1. HoGeSi (Cmcm, no. 63): r²SCAN principal plasma energy ratio ħω_p,mid/ħω_p,max 0.90, solar absorptance of a flat surface 40 %, visible light transmittance of a film 200 nm thick 0.00 %, −Re(ε)/Im(ε) at a wavelength of 555 nm 0.09, 555 nm reflectivity 49 %, difference in %R between polarizations (λ = 555 nm) 19 points
2. ordered Sb₂Te₁.₅Se₁.₅ (Pmc2₁, no. 26): r²SCAN with independent particles and HSE06's gap, at long wavelengths Δn(ω→0) in the IPA 0.810, long-wavelength refractive index (IPA) 4.61
3. BiScO₄ (P2/c, no. 13): a photodiode's simulation (drift-diffusion, with HSE06's gap and AMSET on r²SCAN's bands) (remark: for evenly absorbed light, since the calculation absorbs none) photodiode cut-off frequency 3.72 GHz, saturation photocurrent per unit area 1814.2 A/cm²
4. BaNb₂O₆ (Pmma, no. 51): r²SCANh theoretical E_gap 3.1 eV [experiment: BaNb2O6 (C2221): band gap 3.84 eV (powder, diffuse reflectance)]
5. AgAuS₂ (C2/m, no. 12): r²SCAN shear elastic modulus 12 GPa, Young's modulus 33 GPa
6. FePt₅Ga₂ (Cmmm, no. 65): r²SCAN, with independent particles extinction coefficient κ of the film at a wavelength of 365 nm 3.15, refractive index n of the film at 365 nm 2.31
7. Pd₃Te₂Se₆ (R3̄, no. 148): r²SCAN calculated density 6.75 g/cm^3, energy relative to competing phases 64 meV/atom, cohesive energy of the solid 3.12 eV/atom, N(E_F) 0.58 per eV per atom
8. CuIn₃Sb₂Te₂ (P4̄m2, no. 115): Boltzmann equation in r²SCAN (remark: without scattering by electrons) κ_L anisotropy (max/min) at room temperature from the r²SCAN phonon BTE 1.32, r2SCAN BTE phonon thermal conductivity κ_ph in the direction of poorest heat conduction at room temperature 5.59 W/mK, directionally averaged lattice contribution to the thermal conductivity at room temperature (DFT, r2SCAN) 6.79 W/mK